Computed values

Calculations on Ga$_{2}$Al$_{2}$BP$_{5}$ (No. 160) with r2SCAN yield a calculated band gap of 1.1 eV. With r2SCAN, we obtain for In2STe2 (Imm2) a mean distance to the nearest neighbour of 2.582 Å, a lattice constant a of 4.394 Å, a lattice constant b of 12.79 Å and a mean distance from the In site to its first shell of neighbours of 2.421 Å. Calculations on Sc$_{2}$Zr$_{2}$FeRuCo$_{2}$ (No. 107) (-1.2% (001) biaxial strain) with PBEsol (remark: without LO-TO splitting) yield a highest zone-center phonon of 305 cm-1. With HSE06, we obtain for Ti$_{2}$V$_{2}$CN$_{3}$ (No. 65) a lowest optical phonon at the zone centre (negative if imaginary) of 179.6 cm⁻¹. With N12, we obtain for CuAuIn2Te4 (I-4) a highest zone-centre vibration of the computed cell of 166.8 cm⁻¹. Calculations on CdTl$_{4}$Sb$_{4}$Te (No. 160) with optB88-vdW yield a volume of 39 Å³/atom. Calculations on ScNiF6 (R-3) (at 1.5 GPa) with PBEsol (remark: doubtful; without LO-TO splitting) yield a highest zone-center phonon of 607 cm-1. With HSE06, we obtain for ordered PbSe$_{0.8}$Te$_{0.2}$ (No. 166) (remark: without LO-TO splitting) a highest zone-center phonon of 148 cm-1. Calculations on gallium(III) sulfide (No. 12) with MACE-MPA-0+D3(BJ) (machine-learned potential) yield a volume of 22 Å³/atom. Experimentally, Ga2S3 (Cc) has a volume of 21.34 Å³/atom (294 K, diffraction). With r2SCAN, we obtain for TiRhCuAl (No. 216) a volume of 14 Å³/atom. With WC, we obtain for YTiGe (P4/nmm) (on the lattice of YZrGe) a calculated band gap of 0.0 eV. With r2SCAN+rVV10, we obtain for MgCd$_{2}$Se$_{2}$Te (No. 44) a volume of 30 Å³/atom. With r2SCAN+D3(BJ), we obtain for TiW$_{3}$S$_{5}$Te$_{3}$ (No. 156) a volume of 21 Å³/atom. Calculations on Ba$_{2}$SbCl (No. 166) with PET-OMAD-S (machine-learned potential) yield an elastic constant C44 of 16.31 GPa, a Poisson's ratio (Hill average) of 0.264, a longitudinal speed of sound in a polycrystal of 2.938 km/s, a transverse speed of sound in a polycrystal of 1.664 km/s and an elastic Debye temperature of 163.0 K. Calculations on Ba$_{4}$Mg$_{2}$BiAsSb$_{2}$ (No. 6) with r2SCAN yield a volume of 37 Å³/atom. Calculations on ordered Mg$_{0.5}$Zn$_{0.5}$Se (No. 160) (-1.2% (0001) biaxial strain) with HSE06 yield a calculated smallest direct gap of 2.787 eV. With LDA, we obtain for PNO (Cc) (+2% biaxial strain in the (001) plane) an energy relative to the unstrained cell of 1.999 meV/atom and a mean in-plane stress, positive in tension of 1.349 GPa. With PET-OMat-S (machine-learned potential), we obtain for Cd5HgSTe5 (P3m1) a lowest optical phonon at the zone centre (negative if imaginary) of 17.40 cm⁻¹, a mean lattice thermal conductivity at 300 K of 1.496 W/(m K), a lattice thermal conductivity across the c axis at 300 K of 1.524 W/(m K), a lattice thermal conductivity along the c axis at 300 K of 1.440 W/(m K) and a mean lattice thermal conductivity at 300 K with a single isotope of each element of 1.505 W/(m K). With r2SCAN+D3(BJ)-ATM, we obtain for MgY2F8 (C2/m) (-1.5% uniaxial strain along [010]) an energy relative to the unstrained cell of 1.782 meV/atom and a uniaxial stress, positive in tension of -2.984 GPa. With PBEsol, we obtain for Ni3Al2Si (P4/mmm) a formation energy of -0.6 eV/atom. With r2SCAN, we obtain for Li$_{3}$Sc$_{3}$Ag$_{3}$Al$_{2}$Ga (No. 44) (-1% (001) biaxial strain) (remark: without LO-TO splitting) a highest zone-center phonon of 401 cm-1. With PBEsol, we obtain for Nb$_{8}$AgPd$_{3}$ (No. 12) a bulk modulus of 194 GPa. With LDA, we obtain for ScZr$_{2}$Al (No. 123) a lowest optical phonon at the zone centre (negative if imaginary) of 116.0 cm⁻¹. Calculations on γ-TiCu (P4/nmm) (+3% biaxial strain in the (110) plane) with r2SCAN yield a volume of 15 Å³/atom. As measured, unstrained TiCu (P4/nmm) has a volume of 14.22 Å³/atom (diffraction).